Calculated properties

crystal	symmetry	functional	remark	result	experiment
rhombohedral arsenic triiodide	R-3	optB88-vdW	it relaxed far from the starting structure	volume 37.7 Å³/atom	volume = 40.19 Å³/atom (diffraction)
antigorite m = 17 (Mg48Si34O85(OH)62)	-	r²SCAN	-	energy of formation -2.46 eV/atom	formation enthalpy = -70942 kJ/mol (antigorite, 298 K, natural sample A, slight iron content, drop solution calorimetry)
orthorhombic neodymium(III) telluride	Pnma	HSE	-	volume 32.6 Å³/atom	volume = 31.72 Å³/atom (153 K, diffraction)
wurtz-stannite Li2CdGeS4	-	optB86b-vdW	-	volume 21.2 Å³/atom	volume = 21.10 Å³/atom (296 K, diffraction)
orthorhombic iron oxychloride	Pmmn	r2SCAN+U+rVV10, under hydrostatic pressure	-	bulk modulus 31 GPa	bulk modulus = 45 GPa (FeOCl type, 6 K, XRD equation of state)
alpha-tin monoxide	-	PBE0	-	energy of formation -1.22 eV/atom	formation enthalpy = -286 kJ/mol (298 K)
monoclinic Ba2CuTeO6	C2/m	HSE	in its own antiferromagnetic order	net moment 0.00 μB/atom	-
sodium sulfate-V	-	RPBE	of the electrons alone, at long wavelengths	refractive index 1.47; birefringence 0.0142	refractive index = 1.477 (thenardite, at 589 nm), size of the birefringence = 0.013 (thenardite)